Simulation summary

Calculations on zinc-blende ZnS [F-43m] with PBE+D3 yield a lattice parameter a of 5.376 Å. Experiment gives ZnS (F-43m) a = 5.42 Å (zinc blende, 300 K).
Calculations on Fe2As [P4/nmm] with r2SCAN0 yield a lattice parameter a of 3.685 Å and a c lattice constant of 6.522 Å. As measured, Fe2As (P4/nmm) has a = 3.63, c = 5.97 Å (Cu2Sb type).
With BLYP, we obtain for RbCuZrS3 [Cmcm, orthorhombic] a lattice parameter a of 3.865 Å, a lattice parameter b of 15.249 Å and a c lattice constant of 10.051 Å. In experiments on it, a = 3.76 Å (single crystal, 293 K, single-crystal X-ray diffraction, on the paper's own axes).
With revPBE+D3, we obtain for In6S7 [P2_1/m, monoclinic] a lattice parameter a of 9.063 Å, a lattice parameter b of 3.873 Å, a c lattice constant of 16.964 Å and a ∠(a, c) of 101.49 °. As measured, it has a = 9.088 Å (on the paper's own axes).
Calculations on MnP-type PtGe with B3LYP yield a lattice parameter a of 5.929 Å, a lattice parameter b of 3.745 Å and a c lattice constant of 6.243 Å. As measured, it has a = 5.75, b = 3.72, c = 6.11 Å (powder, X-ray diffraction, on the paper's own axes).
With r2SCAN meta-GGA, we obtain for Ni2Si [Pnma, orthorhombic] a lattice parameter a of 4.938 Å, a lattice parameter b of 3.697 Å and a c lattice constant of 6.997 Å. In the lab, it shows a = 5.009 Å (powder, X-ray diffraction, on the paper's own axes).
Calculations on EuCd2P2 [P-3m1] with r2SCAN+D4 yield a lattice parameter a of 4.319 Å and a c lattice constant of 7.075 Å. In the lab, EuCd2P2 (P-3m1) shows a = 4.325, c = 7.177 Å (trigonal CaAl2Si2-type, 298 K, XRD).
With rev-vdW-DF2, we obtain for orthorhombic LiGaS2 a lattice parameter a of 6.550 Å, a lattice parameter b of 7.852 Å and a c lattice constant of 6.261 Å. Measurements on it find a = 6.513, b = 7.863, c = 6.218 Å (orthorhombic Pna21, single crystal, X-ray diffraction, on the paper's own axes).
With r2SCANh, we obtain for NbNi3 [Pmmn] a lattice parameter a of 4.203 Å, a lattice parameter b of 5.038 Å and a c lattice constant of 4.498 Å. Experimentally, NbNi3 (Pmmn) has a = 4.25, b = 5.11, c = 4.54 Å (diffraction, on the paper's own axes).
Calculations on α-NbO2 [I4_1/a, tetragonal] with BEEF-vdW yield a lattice parameter a of 13.831 Å and a c lattice constant of 6.066 Å. Measurements on it find a = 13.7, c = 5.99 Å (powder neutron diffraction).
Calculations on eta-TiNi3 [P63/mmc] with DFT-LDA yield a lattice parameter a of 4.977 Å and a c lattice constant of 8.126 Å. When it is measured, a = 5.09, c = 8.29 Å (DO24).
With HSE06 hybrid DFT, we obtain for AuIn2 [Fm-3m] a lattice parameter a of 6.584 Å. In experiments on AuIn2 (Fm-3m), a = 6.51 Å (CaF2 type).
Calculations on Pb3Bi(PO4)3 [Cc, monoclinic] with r2SCAN+D3 yield a lattice parameter a of 10.368 Å, a lattice parameter b of 14.639 Å, a c lattice constant of 8.966 Å and a ∠(a, c) of 125.25 °.
Calculations on B2 IrAl [Pm-3m, cubic] with OFR2 yield a lattice parameter a of 2.989 Å. When it is measured, a = 2.988 Å (polycrystal, X-ray diffraction).
Calculations on magnetoplumbite (PbFe12O19) with MS2 yield a lattice parameter a of 5.629 Å and a c lattice constant of 21.415 Å. As measured, it has a = 5.889, c = 23.07 Å.
Calculations on AlB2-type CrB2 with rev-vdW-DF2 yield a lattice parameter a of 2.949 Å and a c lattice constant of 3.038 Å. Experiment gives it a = 2.97, c = 3.074 Å (AlB2 type).
Calculations on rock-salt LaP [Fm-3m, cubic] with PBE0 yield a lattice parameter a of 6.055 Å. In the lab, LaP (Fm-3m) shows a = 6.035 Å (B1).
Calculations on Ni3TeO6 [R3] with r2SCAN meta-GGA yield a lattice parameter a of 5.101 Å and a c lattice constant of 13.764 Å. As measured, it has a = 5.11, c = 13.74 Å (trigonal (rhombohedral lattice), corundum-related, 300 K, hexagonal setting, X-ray diffraction).
With vdW-DF3-opt2, we obtain for β-K2SO4-type Tl2SeO4 a lattice parameter a of 7.929 Å, a lattice parameter b of 6.021 Å and a c lattice constant of 10.926 Å. Experiment gives it a = 7.927, b = 6.086, c = 10.934 Å (291 K, diffraction, on the paper's own axes).
With SCAN, we obtain for m-HfO2 a lattice parameter a of 5.096 Å, a lattice parameter b of 5.160 Å, a c lattice constant of 5.271 Å and a ∠(a, c) of 99.61 °. Experimentally, it has a = 5.116, b = 5.172, c = 5.295 Å (on the paper's own axes).
With revPBE+D3, we obtain for rhombohedral Sb2Te3 [R-3m] a lattice parameter a of 4.236 Å and a c lattice constant of 29.570 Å. Measurements on Sb2Te3 (R-3m) find a = 4.25 Å (hexagonal cell).
With vdW-DF2, we obtain for Ni3Sn4 [C2/m, monoclinic] a lattice parameter a of 12.886 Å, a lattice parameter b of 4.185 Å, a c lattice constant of 5.500 Å and a ∠(a, c) of 103.46 °. In experiments on Ni3Sn4 (C2/m), a = 12.214, b = 4.06, c = 5.219 Å (diffraction, on the paper's own axes).
Calculations on Ca3Al2Si3O12 garnet with r2SCAN+D4 yield a lattice parameter a of 11.816 Å. In experiments on it, a = 11.847 Å (293 K, diffraction).
Calculations on CrSi [P213] with PBE+D3 yield a lattice parameter a of 4.541 Å. In experiments on it, a = 4.629 Å (B20 (FeSi type), X-ray diffraction).